Simulation summary

## Sc2AlN3 (space group P21/m)
DFT-PBEsol results
remark: without LO-TO splitting
maximum zone-center phonon frequency (no LO-TO splitting): 704 1/cm

## CrRbS2 (space group R3m, No. 160), under biaxial strain of -1% in the (10-10) plane
DFT-HSE06 results
remark: without LO-TO splitting
maximum zone-center phonon frequency (no LO-TO splitting): 350 1/cm

## In2GeS (space group I-42d, No. 122)
DFT-r2SCAN results
remark: without LO-TO splitting
maximum zone-center phonon frequency (no LO-TO splitting): 245 1/cm

## FeNaS3 (space group R-3, No. 148), under biaxial strain of +1% in the (0001) plane
DFT-r2SCAN results
remark: without LO-TO splitting
maximum zone-center phonon frequency (no LO-TO splitting): 412 1/cm

## In2Na6As3P (space group Cm, No. 8)
DFT-r2SCAN results
remark: without LO-TO splitting
maximum zone-center phonon frequency (no LO-TO splitting): 268 1/cm

## AuRb3I2 (space group I4/mmm, No. 139)
PET-MAD-S 1.6 (machine-learned potential) results
remark: without LO-TO splitting
maximum zone-center phonon frequency (no LO-TO splitting): 87 1/cm

## MnYSi (space group P4/nmm, No. 129)
DFT-r2SCAN results
remark: without LO-TO splitting
maximum zone-center phonon frequency (no LO-TO splitting): 352 1/cm

## CoInSi (space group P21/m), +2% biaxial strain in the (010) plane
DFT-HSE06 results
remark: without LO-TO splitting
maximum zone-center phonon frequency (no LO-TO splitting): 409 1/cm

## Ba3Lu2S6 (space group I4/mmm)
DFT-r2SCAN results
remark: without LO-TO splitting
maximum zone-center phonon frequency (no LO-TO splitting): 360 1/cm

## InAl4CuO8 (space group R3m, No. 160), lattice fixed to that of CuAl4GaO8
DFT-r2SCAN results
remark: without LO-TO splitting
maximum zone-center phonon frequency (no LO-TO splitting): 817 1/cm

## Zn3AuPd2 (space group P4/mmm, No. 123), under 10 GPa pressure
DFT-r2SCAN results
remark: without LO-TO splitting
maximum zone-center phonon frequency (no LO-TO splitting): 224 1/cm

## pyrite PtN2, [001] axis strained uniaxially by +0.75%
DFT-r2SCAN results
remark: without LO-TO splitting
maximum zone-center phonon frequency (no LO-TO splitting): 898 1/cm
observed: unstrained PtN2 (Pa-3): highest zone-centre phonon 892 cm⁻¹ (Raman)

## Pd2Ca3 (space group Immm, No. 71)
PET-OMAD-S (machine-learned potential) results
remark: without LO-TO splitting
maximum zone-center phonon frequency (no LO-TO splitting): 206 1/cm

## Au2BrI (space group P-42_1m, No. 113), under 2 GPa pressure
DFT (LDA) results
remark: without LO-TO splitting
maximum zone-center phonon frequency (no LO-TO splitting): 240 1/cm

## pilsenite (Bi4Te3)
PET-OMAD-S (machine-learned potential) results
remark: without LO-TO splitting
maximum zone-center phonon frequency (no LO-TO splitting): 129 1/cm
observed: Bi4Te3 (R-3m): highest zone-centre phonon 132.2 cm⁻¹ (film, 50 nm, Raman)

## ScSi2 (space group Cmcm, No. 63)
DFT-PBEsol results
remark: without LO-TO splitting
maximum zone-center phonon frequency (no LO-TO splitting): 434 1/cm